Calculated properties

PBEsol+DMFT gives Mn<sub>Cu</sub> in stannite-type SnZnCu<sub>2</sub>S<sub>4</sub> (substitution level 1/8) a largest lasting moment of a d shell in the paramagnet of 4.746 μB and a largest instantaneous moment of a d shell of 4.774 μB.
HSE06 gives a neutral O vacancy (2-fold site) in K2WO3S (space group C2/m) (28-atom cell, from the pure elements) a formation energy of 4.94 eV.
r2SCAN+SOC predicts that neutral v<sub>Sb</sub> (site 2 of 3) in monoclinic GaBPSb (space group Cm) (24-atom host supercell, chemical potentials taken from the elemental phases) (remark: doubtful: it includes the strain energy of another functional's geometry) has a formation energy of 1.76 eV.
LDA gives tetragonal WMoAgLaO<sub>8</sub> (space group I-4) (remark: doubtful) an electron effective mass of 1.77 m_e.
r²SCAN predicts that the (110) surface of orthorhombic manganese cobalt oxide (MnCoO<sub>4</sub>) (space group Imma) (film thickness 4.0 Å) (remark: doubtful) has an electron affinity of 5.79 eV.
r2SCAN+SOC gives Lu<sub>La</sub> in orthorhombic La-Au-Ga-Al compound La<sub>2</sub>Au<sub>3</sub>GaAl<sub>4</sub> (space group C222) (substitution level 1/6) a density of states within about 0.4 eV of the Fermi level of 0.401 states/eV per atom.
r2SCAN+D3(BJ) gives tetragonal Cu<sub>2</sub>MgGeSe<sub>4</sub>(100) (space group I-42m) (film thickness 11.4 Å) a surface energy of 0.96 J/m2.
HSE06 predicts that S substituting for O (4-fold site) in orthorhombic LaInO3 (space group Pnma) (1 in 24) has a calculated widest gap near the Fermi level of 3.979 eV and a calculated gap between filled and empty levels of 3.979 eV.
HSE06 predicts that orthorhombic Al<sub>4</sub>NP<sub>2</sub>As (space group Pmm2) has a calculated widest gap near the Fermi level of 1.537 eV and a calculated gap between filled and empty levels of 1.537 eV.
r²SCAN gives Cd<sub>Nb</sub> in D022 Pd<sub>3</sub>Nb (Cd doping level: 20%) a density of states within about 0.4 eV of the Fermi level of 0.499 states/eV per atom.
PBEsol gives the (100) surface of GeO2 (space group Pnma) (9.7 Å film) a calculated smallest direct gap of 2.453 eV. Measurements on bulk GeO2 (rutile, P42/mnm) find a band gap of 4.68 eV (10 K, optical absorption).
r²SCAN predicts that Pt<sub>Ag</sub> (site 1 of 2) in monoclinic Ag<sub>2</sub>SiS<sub>3</sub> (space group Cc) (substitution level 1/12) has a net spin moment of the cell of 1 μB and a largest spin moment on one atom of 0.421 μB.
HSE06 predicts that P<sub>S</sub> in monoclinic CuY<sub>6</sub>Se<sub>3</sub>S<sub>2</sub> (space group C2/m) (substitution level 1/8) has a density of states within about 0.4 eV of the Fermi level of 0.328 states/eV per atom.
OFR2 predicts that orthorhombic Mn-Pt-Pd compound Mn<sub>2</sub>PtPd (space group Pmmm) (remark: not the ground state; doubtful: it includes the strain energy of another functional's geometry) has a formation energy of -0.33 eV/atom.
PBEsol predicts that Au<sub>Fe</sub> (12-fold site) in ε-Al<sub>8</sub>Fe<sub>5</sub> (substitution level 1/10) has a density of states within about 0.4 eV of the Fermi level of 0.544 states/eV per atom, a spin polarisation near the Fermi level of -50.73 %, a net spin moment of the cell of 12.66 μB and a largest spin moment on one atom of 1.861 μB.
r²SCAN gives a neutral Al-on-Co antisite in Zr3Co2PdAl3 (space group P31m) (27-atom cell) a density of states within about 0.4 eV of the Fermi level of 0.458 states/eV per atom.